First-principles data

ordered In₀.₇₅Ga₀.₂₅As (space group P4̄m2), lattice parameters set to In₃GaP₄ values by SCAN => theoretical band gap 0.63 eV [measured: unstrained In0.75Ga0.25As (alloy, F-43m): band gap = 0.57 eV (12 K, band-to-band photoluminescence peak)]
rocksalt lead monoselenide, under biaxial strain of +2.25% in the (001) plane, other dimensions fixed by DFT-LDA => theoretical band gap 0.28 eV [measured: unstrained PbSe (Fm-3m): band gap = 0.27 eV (approximate)]
rocksalt calcium monoselenide (space group Fm3̄m) by DFT (PBE) => theoretical band gap 1.98 eV [measured: band gap = 3.85 eV (NaCl type, single crystal, 2 K, indirect, X conduction band to Gamma valence band)]
ordered AlSe₀.₅S₀.₅ (space group R3m), lattice parameters set to Ga₂SeS values by HSE06@PBE => theoretical band gap 1.80 eV
molybdenum dihydride (space group I4/mmm), lattice parameters set to TiH₂ values by r2SCAN meta-GGA => theoretical band gap 0.00 eV
dibarium silicide (space group Pnma), lattice parameters set to Sr₂Si values by SCAN => theoretical band gap 0.00 eV
cadmium diarsenide (space group I4₁22), under biaxial strain of -0.8% in the (001) plane by PBE+D3 => theoretical band gap 0.00 eV [measured: unstrained CdAs2 (I4122): band gap = 1.0 eV (approximate value, crystalline)]
antifluorite dimagnesium silicide, +3% [111] uniaxial strain, lateral dimensions fixed by PW91 (remark: doubtful: the gap is so narrow that the bands may be crossed or inverted) => theoretical band gap 0.06 eV [measured: unstrained Mg2Si (Fm-3m): band gap = 0.77 eV (extrapolated to 0 K)]
zincblende indium monophosphide, under biaxial strain of +1.5% in the (111) plane, other dimensions fixed by PBEsol+D3(BJ) => theoretical band gap 0.50 eV [measured: unstrained InP (zincblende, F-43m): band gap = 1.34 eV (300 K, direct)]
stannite Cu2ZnGeS4 (space group I-42m) by DFT-LDA => theoretical band gap 0.45 eV [measured: band gap = 2.25 eV (stannite, 300 K, direct)]
zinc-blende AlAs (space group F-43m), +3% uniaxial strain along [110] by GLLB-SC => theoretical band gap 2.23 eV [measured: unstrained AlAs (zincblende, F-43m): band gap = 2.15 eV (298 K)]
LiAsH₆ (space group R3̄) by SCAN => theoretical band gap 0.78 eV
ordered Cs₀.₅Na₀.₅I (space group P4/mmm) by HSE06 hybrid DFT => theoretical band gap 4.06 eV
MoVC₂ (space group R3̄m) by PW91 => theoretical band gap 0.00 eV
GaBP2 (space group P3m1) by HSE06@PBE => theoretical band gap 1.02 eV
rocksalt potassium bromide by HSE06@PBE => theoretical band gap 5.59 eV [measured: band gap = 7.5 eV]